Simulation summary

BaSn2O5 (space group C2/m) | PBEsol | volume: 15 Å³/atom
HfPt2Se8V (space group No. 10), ferromagnetic (100) planes stacked antiferromagnetically | HSE06+D3(BJ) | density of states within about 0.4 eV of the Fermi energy: 0.277 states/eV per atom | maximum spin magnetic moment on a single atom: 1.836 μB
TaOBr3 (space group Aem2) | r2SCAN+D3(BJ) | enthalpy of formation: -1.7 eV atom⁻¹
Mn3S3Se2Sn2 (space group No. 160) | r²SCAN (remark: doubtful: it includes the strain energy of another functional's geometry) | enthalpy of formation: -0.6 eV atom⁻¹
alpha-molybdenum monoboride | r2SCAN+D3(BJ) | volume: 10 Å³/atom [expt.: volume 10.23 Å³/atom (diffraction)]
GaIO6Pb (space group No. 149) | B3LYP | computed smallest valence-to-conduction band gap at the same k-point: 3.774 eV
GePb4C4Sn (space group I-4) | PBEsol | incompressibility: 84 GPa
Cd3Pb2S6Sn (space group No. 156) | r²SCAN | theoretical density: 6.396 g/cc | mean distance to the closest neighbouring atom: 2.828 Å | lattice constant a: 4.016 Å | cell parameter along the c axis: 19.76 Å | average of the 6 shortest interatomic distances from the S site: 2.846 Å
Cs2MgSe3SiTe (space group No. 8) | HSE06 | electron band mass: 0.56 m_0
Hf5Zn3 (space group No. 123) | MACE-MPA-0 (machine-learned potential) | shear modulus (VRH average): 44.00 GPa | Hill Young's modulus E_H: 116.8 GPa | elastic modulus C11: 166.0 GPa | elastic modulus C12: 71.15 GPa | elastic modulus C13: 105.3 GPa | elastic modulus C33: 120.3 GPa
AuBiPd2Sn (space group No. 156) | HSE06 | density of states within about 0.2 eV of the Fermi energy: 0.289 states/eV per atom
MoSiV (space group No. 62) | PET-OMat-S (machine-learned potential) (remark: without LO-TO splitting) | highest-frequency Γ mode without LO–TO splitting: 480 1/cm
BaHMgN (space group No. 186) | PET-MAD-S 1.6 (machine-learned potential) | minimum optical phonon frequency ω_min at the Γ point (imaginary modes negative): 55.24 1/cm
BiCdTl3 (space group No. 11) | OFR2 | enthalpy of formation: 0.0 eV atom⁻¹
TiBi2ScO6 (space group R3), on the lattice of TiBi2FeO6 | PBEsol+DMFT | largest local d moment surviving at long times in the paramagnet: 0.630 μB | largest instantaneous d-shell magnetic moment: 1.321 μB | quasiparticle mass renormalisation: 2.577
TaFe4Au (space group F-43m) | r²SCAN (remark: doubtful; without LO-TO splitting) | highest-frequency Γ mode without LO–TO splitting: 401 1/cm
IrSc3Zn2 (space group No. 139), +1% (001) biaxial strain | PET-OMat-S (machine-learned potential) | volume: 18 Å³/atom
alpha-Al4C4Si, -1% uniaxial deformation along [0001] | HSE06 | volume: 11 Å³/atom [expt.: unstrained Al4C4Si (P63mc): volume 11.20 Å³/atom (298 K, diffraction)]
ordered Ag5AuIn1.5Ga0.5 (space group No. 47) | PBEsol | enthalpy of formation: -0.1 eV atom⁻¹
InNb8 (space group No. 139) | r2SCAN+SOC | volume: 18 Å³/atom
GaIr (space group No. 14) | PBEsol | volume: 14 Å³/atom [expt.: GaIr (Pm-3m): volume 13.55 Å³/atom (diffraction)]
ordered Ga0.8Al0.2P (space group No. 119) | HSE06 | computed smallest valence-to-conduction band gap at the same k-point: 2.288 eV
CrB-type manganese monoboride | PBEsol | density of states within about 0.2 eV of the Fermi energy: 0.625 states/eV per atom | ⟨v_F⟩: 2.648 10⁵ m/s | spin polarisation in the vicinity of the Fermi level: 17.82 % | maximum spin magnetic moment on a single atom: 1.592 μB
KTlAu2I4 (space group I222), -3.6% biaxial strain in the (010) plane, other dimensions held | HSE06 | mean distance to the closest neighbouring atom: 2.816 Å | shortest Tl nearest-neighbour distance: 3.498 Å | largest Tl–ligand distance in the first coordination shell: 4.409 Å